First-principles data

| compound | symmetry | case | theory | remark | calculated band gap [eV] | experiment |
|---|---|---|---|---|---|---|
| ordered W0.5Mo0.5S2 | No. 51 | at 2 GPa | r²SCAN | - | 0.72 | W0.5Mo0.5S2 (alloy, P63/mmc) at ambient pressure: band gap = 1.4 eV (photoluminescence at ambient conditions) |
| orthorhombic ZnSiN2 | Pna21 | at 5 GPa | GGA-PBEsol | - | 3.58 | - |
| Sn2Rb2O3 | No. 166 | +1% biaxial strain in the (0001) plane, other dimensions held | HSE06@PBE | - | 1.93 | - |
| Ge2SiN4 | No. 122 | +2% biaxial strain in the (001) plane | HSE06@PBE | - | 3.75 | - |
| PdIr2TiSi4 | No. 6 | on the lattice of TiIr2NiSi4 | r2SCAN+rVV10 | - | 0.00 | - |
| CaHfNi2C2 | P-4m2 | -3% biaxial strain in the (001) plane | AM05 | - | 0.00 | - |
| La2NCl3 | Ibam | +1% biaxial strain in the (001) plane, other dimensions held | HSE06@PBE | - | 4.81 | - |
| ordered InP0.2As0.8 | No. 160 | +2.25% shear strain between [11-20] and [1-100] | GGA-PBE | - | 0.00 | - |
| Mg3O2Te | No. 164 | - | GGA-PBE | - | 0.00 | - |
| Te11Se | No. 5 | +2% biaxial strain in the (001) plane, other dimensions held | GGA-PBE | - | 0.00 | - |
| WHfTe8 | No. 89 | - | revTPSS | - | 0.00 | - |
| InCuGeSe4 | No. 82 | +2% biaxial strain in the (001) plane, other dimensions held | GGA-PBEsol | - | 0.61 | unstrained InCuGeSe4 (tetragonal): band gap = 1.23 eV |
| HfZrTi2O8 | I-4 | +2.4% biaxial strain in the (001) plane | GW (G0W0 from PBEsol) | - | 4.71 | - |
| ordered MoS0.5Se1.5 | No. 156 | - | GFN1-xTB (tight binding) | doubtful: it relaxed to a cell whose proportions differ from the given one's by over 8% | 0.80 | - |
| CoFe3B4 | No. 6 | -1% uniaxial strain along [001] | DFT-LDA | - | 0.00 | - |
| Ba3Y2S6 | I4/mmm | - | HSE | - | 2.50 | - |
| LiNaAs2Se4 | No. 8 | +1% uniaxial strain along [010] | HSE | - | 0.87 | - |
| SnHfSr2O6 | No. 87 | -1% uniaxial strain along [110] | GGA-PBE | - | 3.92 | - |
| Mo4VSi10 | No. 139 | at 7.5 GPa | DFT-LDA | - | 0.00 | - |
| In2CTe | No. 160 | +2% biaxial strain in the (0001) plane, other dimensions held | GGA-PBE | - | 0.00 | - |
| 1T-PtSe2 | P-3m1 | -1.5% biaxial strain in the (0001) plane | rev-vdW-DF2 | - | 0.00 | PtSe2 (1T, P-3m1): band gap = 0.62 eV (film, bilayer, scanning tunneling spectroscopy) |
| CdPb5Te6 | No. 12 | +3% uniaxial strain along [010] | HSEsol | - | 1.04 | - |
| rock-salt rubidium bromide | No. 225 | +2% biaxial strain in the (001) plane, other dimensions held | GGA-PBEsol | - | 4.12 | unstrained RbBr (rocksalt, Fm-3m): band gap = 7.4 eV |
| Ta3Nb5C8 | P3m1 | on the lattice of Ta3Nb5N8 | r²SCAN | - | 0.00 | - |
| CsCNS | Pnma | +3.6% shear strain between [010] and [001] | GGA-PBEsol | - | 4.15 | - |
| PbGe3Si2N8 | No. 6 | -2.4% uniaxial strain along [010] | GGA-PBE | - | 1.06 | - |
| zinc-blende zirconium(IV) carbide | No. 216 | - | GGA-PBEsol | - | 0.41 | - |
| ordered Mg0.5Cd0.5Te | No. 115 | - | r²SCAN | - | 2.07 | - |
| AlInAsP | No. 25 | - | GW (G0W0 from PBE) | - | 1.62 | - |
| Al2VTi3C2 | No. 156 | +2% biaxial strain in the (0001) plane, other dimensions held | TPSS | - | 0.00 | - |
| NbTi4Zr2N7 | No. 166 | - | WC | - | 0.00 | - |
| ordered Ga0.5Al0.5N | No. 6 | - | GGA-PBEsol | - | 2.93 | - |